With DFT (PBEsol), we obtain for TlScF$_6$ (R$\bar{3}$, #148) (remark: without LO-TO splitting) an ω$_{max}$(Γ) of 581 cm^-1.
Calculations on 211 MAX phase Hf$_2$AlC with HSE03 (remark: without LO-TO splitting) yield an ω$_{max}$(Γ) of 613 cm^-1.
Calculations on YNi$_3$Cu$_2$ (P6/mmm, #191) (ε$_{biax}$ = -0.75% in the (0001) plane) with DFT (PBEsol) (remark: without LO-TO splitting) yield an ω$_{max}$(Γ) of 319 cm^-1.
Calculations on Ca$_2$HfZrSbP$_3$ (Pm, #6) (ε$_{biax}$ = -0.5% in the (001) plane) with DFT (PBEsol) (remark: without LO-TO splitting) yield an ω$_{max}$(Γ) of 322 cm^-1.
With DFT (PBEsol), we obtain for CaSc2Au3 (P4/mmm) (remark: without LO-TO splitting) an ω$_{max}$(Γ) of 231 cm^-1.
With r²SCAN+D3(BJ), we obtain for 2H-NbS2 (P63/mmc) (-1.2% biaxial strain in the (0001) plane) (remark: without LO-TO splitting) an ω$_{max}$(Γ) of 421 cm^-1. Measurements on unstrained NbS2 (3-layer polytype, R3m) find a highest zone-centre phonon of 450 cm⁻¹ (Raman spectroscopy).
With r2SCAN meta-GGA, we obtain for CsI$_2$ (C2/m, #12) (remark: without LO-TO splitting) an ω$_{max}$(Γ) of 156 cm^-1.
With PET-OMat-S (machine-learned potential), we obtain for Ba3FeBi2O9 (P-3m1) (+2.25% shear strain between [11-20] and [1-100]) (remark: without LO-TO splitting) an ω$_{max}$(Γ) of 605 cm^-1.